Crystal	Symmetry	Method	Remark	Result	lab value
Zn₆TiMg	P4/mmm, No. 123	DFT-r2SCAN	metallic, and in good metals electrons carry most of the heat	κ_e at 300 K (Wiedemann–Franz, PBEsol) 32 W/(m K); bulk modulus divided by modulus of rigidity 2.94; longitudinal wave speed c_L 4.48 km/s; speed of sound (transverse waves) 2.17 km/s; average sound velocity 2.44 km/s; Θ_D 294 K; amorphous limit of the lattice thermal conductivity 0.80 W/(m K)	-
PdNbSi	Pnma, No. 62	DFT-r2SCAN	metallic, and in good metals electrons carry most of the heat	electronic part of the thermal conductivity at 300 K derived from the electrical resistivity via the W–F law 9.5 W/(m K); bulk modulus divided by modulus of rigidity 2.34; longitudinal wave speed c_L 6.26 km/s; speed of sound (transverse waves) 3.27 km/s; average sound velocity 3.66 km/s; Θ_D 441 K; amorphous limit of the lattice thermal conductivity 1.2 W/(m K)	-
Al₂Pt₃Sr	P6/mmm, No. 191	DFT-r2SCAN	metallic, and in good metals electrons carry most of the heat	κ_e at 300 K (Wiedemann–Franz, PBEsol+SOC) 56 W/(m K); bulk modulus divided by modulus of rigidity 1.86; longitudinal wave speed c_L 4.66 km/s; speed of sound (transverse waves) 2.61 km/s; average sound velocity 2.90 km/s; Θ_D 328 K; amorphous limit of the lattice thermal conductivity 0.79 W/(m K)	-
Ti₂Si	P6̄2m, No. 189	DFT-r2SCAN	metallic, and in good metals electrons carry most of the heat	electronic part of the thermal conductivity at 300 K derived from the electrical resistivity via the W–F law 26 W/(m K); bulk modulus divided by modulus of rigidity 1.66; longitudinal wave speed c_L 7.79 km/s; speed of sound (transverse waves) 4.50 km/s; average sound velocity 5.00 km/s; Θ_D 595 K; amorphous limit of the lattice thermal conductivity 1.5 W/(m K)	-
PdLaSb₂	P4/nmm, No. 129	r²SCAN+rVV10	metallic, and in good metals electrons carry most of the heat	charge-carrier thermal conductivity LσT at 300 K calculated with r²SCAN 7.6 W/(m K); bulk modulus divided by modulus of rigidity 2.36; longitudinal wave speed c_L 3.76 km/s; speed of sound (transverse waves) 1.96 km/s; average sound velocity 2.19 km/s; Θ_D 221 K; amorphous limit of the lattice thermal conductivity 0.49 W/(m K)	-
DyZn5	P6/mmm	DFT-r2SCAN	metallic, and in good metals electrons carry most of the heat	electronic part of the thermal conductivity at 300 K derived from the electrical resistivity via the W–F law 42 W/(m K); bulk modulus divided by modulus of rigidity 1.64; longitudinal wave speed c_L 4.53 km/s; speed of sound (transverse waves) 2.63 km/s; average sound velocity 2.91 km/s; Θ_D 341 K; amorphous limit of the lattice thermal conductivity 0.84 W/(m K)	-
CsCl-type ruthenium monosilicide	Pm3̄m, No. 221	DFT-r2SCAN	metallic, and in good metals electrons carry most of the heat	electronic part of the thermal conductivity at 300 K derived from the electrical resistivity via the W–F law 160 W/(m K); bulk modulus divided by modulus of rigidity 2.36; longitudinal wave speed c_L 7.12 km/s; speed of sound (transverse waves) 3.71 km/s; average sound velocity 4.15 km/s; Θ_D 534 K; amorphous limit of the lattice thermal conductivity 1.5 W/(m K)	-
AgAl5	P-1	DFT-r2SCAN	metallic, and in good metals electrons carry most of the heat	κ_e at 300 K (Wiedemann–Franz, PBEsol) 130 W/(m K); bulk modulus divided by modulus of rigidity 2.39; longitudinal wave speed c_L 5.99 km/s; speed of sound (transverse waves) 3.10 km/s; average sound velocity 3.47 km/s; Θ_D 409 K; amorphous limit of the lattice thermal conductivity 1.1 W/(m K)	-
SnAuCu₄	F4̄3m, No. 216	DFT-r2SCAN	metallic, and in good metals electrons carry most of the heat	electronic part of the thermal conductivity at 300 K derived from the electrical resistivity via the W–F law 57 W/(m K); bulk modulus divided by modulus of rigidity 4.01; longitudinal wave speed c_L 3.97 km/s; speed of sound (transverse waves) 1.72 km/s; average sound velocity 1.94 km/s; Θ_D 239 K; amorphous limit of the lattice thermal conductivity 0.70 W/(m K)	-
Ti₆CSb	R3̄, No. 148	DFT-r2SCAN	metallic, and in good metals electrons carry most of the heat	electronic part of the thermal conductivity at 300 K derived from the electrical resistivity via the W–F law 11 W/(m K); bulk modulus divided by modulus of rigidity 1.70; longitudinal wave speed c_L 6.64 km/s; speed of sound (transverse waves) 3.81 km/s; average sound velocity 4.24 km/s; Θ_D 498 K; amorphous limit of the lattice thermal conductivity 1.2 W/(m K)	-
Ta₂TiC₃	Immm, No. 71	DFT-r2SCAN	metallic, and in good metals electrons carry most of the heat	electronic part of the thermal conductivity at 300 K derived from the electrical resistivity via the W–F law 44 W/(m K); bulk modulus divided by modulus of rigidity 1.37; longitudinal wave speed c_L 7.38 km/s; speed of sound (transverse waves) 4.49 km/s; average sound velocity 4.96 km/s; Θ_D 668 K; amorphous limit of the lattice thermal conductivity 1.9 W/(m K)	-
InSc₃N₂	P6₃/mmc, No. 194	DFT-r2SCAN	metallic, and in good metals electrons carry most of the heat	electronic part of the thermal conductivity at 300 K derived from the electrical resistivity via the W–F law 41 W/(m K); bulk modulus divided by modulus of rigidity 1.40; longitudinal wave speed c_L 7.07 km/s; speed of sound (transverse waves) 4.28 km/s; average sound velocity 4.73 km/s; Θ_D 569 K; amorphous limit of the lattice thermal conductivity 1.4 W/(m K)	-
V₂GeC	P6₃/mmc, No. 194	DFT-r2SCAN	metallic, and in good metals electrons carry most of the heat	electronic part of the thermal conductivity at 300 K derived from the electrical resistivity via the W–F law 25 W/(m K); bulk modulus divided by modulus of rigidity 1.82; longitudinal wave speed c_L 7.17 km/s; speed of sound (transverse waves) 4.04 km/s; average sound velocity 4.49 km/s; Θ_D 589 K; amorphous limit of the lattice thermal conductivity 1.6 W/(m K)	-
GaY₃O	Pm3̄m, No. 221	DFT-r2SCAN	metallic, and in good metals electrons carry most of the heat	κ_e at 300 K (Wiedemann–Franz, PBEsol) 30 W/(m K); bulk modulus divided by modulus of rigidity 1.72; longitudinal wave speed c_L 5.33 km/s; speed of sound (transverse waves) 3.05 km/s; average sound velocity 3.39 km/s; Θ_D 368 K; amorphous limit of the lattice thermal conductivity 0.85 W/(m K)	-
C38-type manganese aluminum germanide	-	DFT-r2SCAN	metallic, and in good metals electrons carry most of the heat	κ_e at 300 K (Wiedemann–Franz, PBEsol) 17 W/(m K); bulk modulus divided by modulus of rigidity 1.53; longitudinal wave speed c_L 5.98 km/s; speed of sound (transverse waves) 3.53 km/s; average sound velocity 3.92 km/s; Θ_D 474 K; amorphous limit of the lattice thermal conductivity 1.2 W/(m K)	-
beta′-ZnAg	-	DFT-r2SCAN	metallic, and in good metals electrons carry most of the heat	electronic part of the thermal conductivity at 300 K derived from the electrical resistivity via the W–F law 140 W/(m K); bulk modulus divided by modulus of rigidity 4.15; longitudinal wave speed c_L 3.93 km/s; speed of sound (transverse waves) 1.68 km/s; average sound velocity 1.90 km/s; Θ_D 227 K; amorphous limit of the lattice thermal conductivity 0.65 W/(m K)	Debye temperature 217 K (from the low-temperature heat capacity, on a polycrystal)
Sc4BSe3	Cmmm	DFT-r2SCAN	metallic, and in good metals electrons carry most of the heat	electronic part of the thermal conductivity at 300 K derived from the electrical resistivity via the W–F law 28 W/(m K); bulk modulus divided by modulus of rigidity 1.45; longitudinal wave speed c_L 6.14 km/s; speed of sound (transverse waves) 3.68 km/s; average sound velocity 4.07 km/s; Θ_D 453 K; amorphous limit of the lattice thermal conductivity 1.0 W/(m K)	-
Ga₂ZnTi	P4/mmm, No. 123	DFT-r2SCAN	metallic, and in good metals electrons carry most of the heat	electronic part of the thermal conductivity at 300 K derived from the electrical resistivity via the W–F law 94 W/(m K); bulk modulus divided by modulus of rigidity 1.52; longitudinal wave speed c_L 5.59 km/s; speed of sound (transverse waves) 3.31 km/s; average sound velocity 3.67 km/s; Θ_D 444 K; amorphous limit of the lattice thermal conductivity 1.1 W/(m K)	-
InPd₂Sr	R3̄m, No. 166	DFT-r2SCAN	metallic, and in good metals electrons carry most of the heat	electronic part of the thermal conductivity at 300 K derived from the electrical resistivity via the W–F law 75 W/(m K); bulk modulus divided by modulus of rigidity 2.14; longitudinal wave speed c_L 3.49 km/s; speed of sound (transverse waves) 1.87 km/s; average sound velocity 2.09 km/s; Θ_D 216 K; amorphous limit of the lattice thermal conductivity 0.48 W/(m K)	-
ScMgInAl	Pmmm	DFT-r2SCAN	metallic, and in good metals electrons carry most of the heat	electronic part of the thermal conductivity at 300 K derived from the electrical resistivity via the W–F law 90 W/(m K); bulk modulus divided by modulus of rigidity 1.26; longitudinal wave speed c_L 5.76 km/s; speed of sound (transverse waves) 3.58 km/s; average sound velocity 3.95 km/s; Θ_D 432 K; amorphous limit of the lattice thermal conductivity 0.97 W/(m K)	-
In₂Pd₈As	P4/mmm, No. 123	DFT-r2SCAN	metallic, and in good metals electrons carry most of the heat	κ_e at 300 K (Wiedemann–Franz, PBEsol) 62 W/(m K); bulk modulus divided by modulus of rigidity 2.95; longitudinal wave speed c_L 4.64 km/s; speed of sound (transverse waves) 2.24 km/s; average sound velocity 2.52 km/s; Θ_D 297 K; amorphous limit of the lattice thermal conductivity 0.80 W/(m K)	-
Nb7P4	C2/m	DFT-r2SCAN	metallic, and in good metals electrons carry most of the heat	κ_e at 300 K (Wiedemann–Franz, PBEsol) 7.8 W/(m K); bulk modulus divided by modulus of rigidity 1.89; longitudinal wave speed c_L 6.97 km/s; speed of sound (transverse waves) 3.88 km/s; average sound velocity 4.32 km/s; Θ_D 513 K; amorphous limit of the lattice thermal conductivity 1.3 W/(m K)	-
InNb₂Hf₂	I4/mmm, No. 139	DFT-r2SCAN	metallic, and in good metals electrons carry most of the heat	electronic part of the thermal conductivity at 300 K derived from the electrical resistivity via the W–F law 22 W/(m K); bulk modulus divided by modulus of rigidity 2.46; longitudinal wave speed c_L 4.26 km/s; speed of sound (transverse waves) 2.18 km/s; average sound velocity 2.45 km/s; Θ_D 267 K; amorphous limit of the lattice thermal conductivity 0.65 W/(m K)	-
SnIn₂ZnSr	I4mm, No. 107	DFT-r2SCAN	metallic, and in good metals electrons carry most of the heat	electronic part of the thermal conductivity at 300 K derived from the electrical resistivity via the W–F law 21 W/(m K); bulk modulus divided by modulus of rigidity 2.38; longitudinal wave speed c_L 3.39 km/s; speed of sound (transverse waves) 1.76 km/s; average sound velocity 1.97 km/s; Θ_D 196 K; amorphous limit of the lattice thermal conductivity 0.43 W/(m K)	-
CoTh	Cmcm, No. 63	DFT-r2SCAN	metallic, and in good metals electrons carry most of the heat	electronic part of the thermal conductivity at 300 K derived from the electrical resistivity via the W–F law 41 W/(m K); bulk modulus divided by modulus of rigidity 4.63; longitudinal wave speed c_L 3.37 km/s; speed of sound (transverse waves) 1.38 km/s; average sound velocity 1.56 km/s; Θ_D 170 K; amorphous limit of the lattice thermal conductivity 0.46 W/(m K)	-
L12 InAg₃	-	DFT-r2SCAN	metallic, and in good metals electrons carry most of the heat	electronic part of the thermal conductivity at 300 K derived from the electrical resistivity via the W–F law 130 W/(m K); bulk modulus divided by modulus of rigidity 4.88; longitudinal wave speed c_L 3.43 km/s; speed of sound (transverse waves) 1.38 km/s; average sound velocity 1.56 km/s; Θ_D 176 K; amorphous limit of the lattice thermal conductivity 0.49 W/(m K)	-
beta-ditantalum hydride	C222, No. 21	DFT-r2SCAN	metallic, and in good metals electrons carry most of the heat	electronic part of the thermal conductivity at 300 K derived from the electrical resistivity via the W–F law 61 W/(m K); bulk modulus divided by modulus of rigidity 2.94; longitudinal wave speed c_L 4.47 km/s; speed of sound (transverse waves) 2.16 km/s; average sound velocity 2.43 km/s; Θ_D 308 K; amorphous limit of the lattice thermal conductivity 0.89 W/(m K)	-
Cu₃Nb₄	P6/mmm, No. 191	DFT-r2SCAN	metallic, and in good metals electrons carry most of the heat	κ_e at 300 K (Wiedemann–Franz, PBEsol) 17 W/(m K); bulk modulus divided by modulus of rigidity 2.52; longitudinal wave speed c_L 5.60 km/s; speed of sound (transverse waves) 2.85 km/s; average sound velocity 3.20 km/s; Θ_D 384 K; amorphous limit of the lattice thermal conductivity 1.0 W/(m K)	-
AlZr₂C MAX phase	-	DFT-r2SCAN	metallic, and in good metals electrons carry most of the heat	electronic part of the thermal conductivity at 300 K derived from the electrical resistivity via the W–F law 32 W/(m K); bulk modulus divided by modulus of rigidity 1.34; longitudinal wave speed c_L 7.04 km/s; speed of sound (transverse waves) 4.30 km/s; average sound velocity 4.75 km/s; Θ_D 546 K; amorphous limit of the lattice thermal conductivity 1.3 W/(m K)	-
Ga₃Dy	R3̄m, No. 166	DFT-r2SCAN	metallic, and in good metals electrons carry most of the heat	electronic part of the thermal conductivity at 300 K derived from the electrical resistivity via the W–F law 23 W/(m K); bulk modulus divided by modulus of rigidity 1.57; longitudinal wave speed c_L 4.20 km/s; speed of sound (transverse waves) 2.46 km/s; average sound velocity 2.73 km/s; Θ_D 305 K; amorphous limit of the lattice thermal conductivity 0.72 W/(m K)	-
Ho2NiGe6	Amm2	DFT-r2SCAN	metallic, and in good metals electrons carry most of the heat	electronic part of the thermal conductivity at 300 K derived from the electrical resistivity via the W–F law 19 W/(m K); bulk modulus divided by modulus of rigidity 1.45; longitudinal wave speed c_L 4.71 km/s; speed of sound (transverse waves) 2.82 km/s; average sound velocity 3.12 km/s; Θ_D 349 K; amorphous limit of the lattice thermal conductivity 0.81 W/(m K)	-
SnPd₂Ca₂	C2/c, No. 15	DFT-r2SCAN	metallic, and in good metals electrons carry most of the heat	electronic part of the thermal conductivity at 300 K derived from the electrical resistivity via the W–F law 17 W/(m K); bulk modulus divided by modulus of rigidity 2.68; longitudinal wave speed c_L 4.05 km/s; speed of sound (transverse waves) 2.02 km/s; average sound velocity 2.27 km/s; Θ_D 238 K; amorphous limit of the lattice thermal conductivity 0.56 W/(m K)	-